PBEsol+D3(BJ) run on InN (F-43m) finished: bulk modulus = 145 GPa [expt.: InN (wurtzite, P63mc): bulk modulus 144 GPa (X-ray diffraction)]
PET-OMat-S (machine-learned potential) run on Ga2SbP2As (Imm2) finished: lowest optical phonon at the zone centre (negative if imaginary) = 61.13 cm⁻¹
DFT (r2SCAN) run on Rh2CoPtAl4 (P4/mmm) finished: density of states within about 0.2 eV of the Fermi level = 0.342 states/eV per atom, spin polarisation near the Fermi level = 34.22 %, largest spin moment on one atom = 0.943 μB
PET-MAD-S 1.6 (machine-learned potential) run on WMoPt2 (Pm) finished: bulk modulus = 273 GPa
DFT (PBE) run on K2PdCl4 (I4/mmm) finished: volume = 28.1 Å³ per atom [expt.: K2PdCl4 (P4/mmm): volume 28.77 Å³/atom (diffraction)]
HSE06@PBE run on Ba2ZrPbO6 (Fm-3m), -3% biaxial strain in the (001) plane finished: calculated smallest direct gap = 4.181 eV
GFN1-xTB (tight binding) run on Mo3SSe4Te (Cm) (remark: doubtful: it relaxed to a cell whose proportions differ from the given one's by over 8%) finished: volume = 19.6 Å³ per atom
r²SCAN+rVV10 run on TiTaAg2 (P2/m) finished: density of states within about 0.2 eV of the Fermi level = 0.769 states/eV per atom, mean Fermi velocity = 4.140 10⁵ m/s
PET-MAD-S 1.6 (machine-learned potential) run on Ca2As (I4/mmm) finished: bulk modulus = 45 GPa
HSE06@PBE run on Li2CS3 (C2/m) finished: calculated smallest direct gap = 1.792 eV
PET-OMat-S (machine-learned potential) run on GaInAsBi (P3m1), +1% isotropic strain within the (11-20) plane finished: energy relative to the unstrained cell = 1.527 meV/atom, mean in-plane stress, positive in tension = 0.774 GPa
DFT (LDA) run on PbAl2TiO6 (P4/mmm), at the lattice parameters of PbAl2HfO6 (remark: doubtful) finished: mean electron mass = 1.12 electron masses
TASK run on ScAlN2 (P3m1), at p = 5 GPa (remark: doubtful) finished: mean electron mass = 0.71 electron masses
PET-OMat-S (machine-learned potential) run on Fe3Co10Mn (P3m1) finished: lowest optical phonon at the zone centre (negative if imaginary) = 32.41 cm⁻¹
PET-OMat-S (machine-learned potential) run on K2GeBr6 (P4/mnc) finished: volume = 33.6 Å³ per atom
DFT (PBEsol) run on HfTaCN (P3m1), P3m1 ordering, 25% unlike pairs finished: lattice constant a = 3.047 Å, lattice constant c = 5.735 Å, density = 13.88 g/cm³, mean distance to the nearest neighbour = 2.252 Å
DFT (r2SCAN) run on PbHfO3 (Pm-3m), at the lattice parameters of PbTiO3 finished: calculated band gap = 2.95 eV [expt.: unstrained PbHfO3 (perovskite, Pbam): band gap 3.4 eV (optical measurement)]
DFT (PBEsol) run on Sr2HfTiO6 (P4/mmm) (remark: doubtful) finished: mean electron mass = 0.65 electron masses
PET-MAD-S 1.6 (machine-learned potential) run on GaAl2PAs2 (P3m1), -1.5% [0001] uniaxial strain finished: energy relative to the unstrained cell = 2.144 meV/atom, uniaxial stress, positive in tension = -2.046 GPa
PET-OMAD-S (machine-learned potential) run on Mo2SSe3, sheet finished: energy of formation = -0.77 eV per atom
hybrid DFT (HSE06) run on BaMn2Sb2 (I4/mmm) finished: largest spin moment on one atom = 4.185 μB [expt.: ordered moment 3.83 μB (for Mn, at 6 K, by neutron diffraction, on a single crystal)]
DFT (PBE) run on CdZn3O4 (Amm2), +4.5% biaxial strain in the (001) plane finished: calculated band gap = 0.17 eV [expt.: CdZn3O4 (alloy, P63mc): band gap 2.46 eV (film, near-band-edge luminescence)]
PET-OMat-S (machine-learned potential) run on HfZrSe4 (Pc), -2% biaxial strain in the (010) plane finished: energy relative to the unstrained cell = 7.710 meV/atom, mean in-plane stress, positive in tension = -2.663 GPa
DFT (PBEsol) run on Cd2SeTe (P3m1), at the lattice parameters of Hg2SeTe finished: mean distance to the nearest neighbour = 2.700 Å, mean distance from the Cd site to its 4 nearest neighbours = 2.747 Å
MACE-MPA-0 (machine-learned potential) run on PtCdS2 (P4/mmm) finished: volume = 18.5 Å³ per atom
r²SCAN+rVV10 run on TaPtSe4 (P2/m) finished: density of states within about 0.2 eV of the Fermi level = 0.536 states/eV per atom
DFT (LDA) run on FeCl2 (C2/m) (remark: not the ground state; doubtful) finished: density of states within about 0.4 eV of the Fermi level = 1.085 states/eV per atom
PET-OMat-S (machine-learned potential) run on Mg2Hg4S3Te3 (P3m1) finished: bulk modulus = 39 GPa
DFT (PBEsol) run on SiGe (P6_3mc) finished: calculated smallest direct gap = 0.664 eV
DFT (PBE) run on PrVO2S (P4/mmm) finished: net moment = 0.74 μB per atom
DFT (PBE) run on Cs2LiLuCl6 (R-3m), +1.2% [11-20] uniaxial strain finished: mean electron mass = 1.22 electron masses
GW (G0W0 from PBE) run on GeSiO4 (Cmmm), +0.8% [100] uniaxial strain finished: calculated band gap = 5.49 eV